Task: estimate the DFT (PBE) result for Pt (space group Fm-3m).
Answer: volume 16 Å³/atom
In experiments on Pt (Fm-3m), the volume is 15.09 Å³/atom (diffraction).

Task: estimate the DFT (r2SCAN) result for B2 HfRu (space group Pm-3m).
Answer: volume 17 Å³/atom
As measured, it has a volume of 16.77 Å³/atom (diffraction).

Q: What does DFT (r2SCAN) give for TaNb (space group P4/nmm)?
A: The volume is 18 Å³/atom.

Q: What does DFT (r2SCAN) give for B2 cobalt aluminide (+2% strain along the [001] axis, no transverse cell relaxation) (remark: doubtful)?
A: The mean Fermi velocity is 2.833 10⁵ m/s.

Q: What does PET-MAD-S 1.6+D3(BJ) (machine-learned potential) give for GaAl2BN4 (space group I-42m)?
A: The volume is 9 Å³/atom.

Task: estimate the DFT-LDA result for VSe (vanadium monoselenide) (space group P63/mmc) (same cell size and shape as VP).
Answer: density of states within about 0.2 eV of the Fermi level 0.672 states/eV per atom and mean Fermi velocity 3.985 10⁵ m/s

Q: What does PET-OMAD-S+D3(BJ) (machine-learned potential) give for GaAlN2 (space group R3m) ([1-100] axis strained uniaxially by -1%)?
A: The volume is 11 Å³/atom.

Task: estimate the PBE+D3(BJ) result for SrH2 (strontium hydride) (space group Fm-3m).
Answer: volume 17 Å³/atom
In the lab, SrH2 (Pnma) shows a volume of 14.93 Å³/atom (293 K, diffraction).

Q: What does EAM (force field) give for γ-titanium aluminide (space group P4/mmm) (biaxial ε∥ = +1.5%, (001) plane) (remark: without LO-TO splitting)?
A: The top optical phonon is 407 cm-1.

Task: estimate the DFT (PBEsol) result for NbIn (space group I41/amd) (on the lattice of NbAl).
Answer: mean distance to the nearest neighbour 2.764 Å and mean distance from the In site to its 12 nearest neighbours 2.864 Å

Q: What does DFT (r2SCAN) give for L21 TiNi2Ga?
A: The density of states within about 0.2 eV of the Fermi level is 0.785 states/eV per atom and the mean Fermi velocity is 3.033 10⁵ m/s.

Q: What does DFT (PBE) give for Zn2STe (space group R3m) (biaxial ε∥ = +2.25%, (0001) plane)?
A: The theoretical smallest direct gap is 0.414 eV.

Q: What does HSEsol give for BeTe (beryllium telluride) (space group F-43m) ((110)-plane biaxial strain: +3.6%, cell clamped out of plane)?
A: The theoretical band gap is 2.5 eV.
Experimentally, unstrained BeTe (zinc blende, F-43m) has a band gap of 2.8 eV (300 K, indirect, optical reflection).

Task: estimate the DFT (PBEsol) result for A15 V3Sn.
Answer: energy of formation -0.1 eV/atom
When it is measured, the formation enthalpy is -66.9 kJ/mol (cubic, 298 K).

Q: What does DFT (PBE) give for TiHfCO (space group P4/mmm) (same cell size and shape as TiHfCN)?
A: The density of states within about 0.2 eV of the Fermi level is 0.404 states/eV per atom and the mean Fermi velocity is 6.070 10⁵ m/s.

Task: estimate the DFT (r2SCAN) result for Pt7Sb (space group Fm-3m).
Answer: volume 16 Å³/atom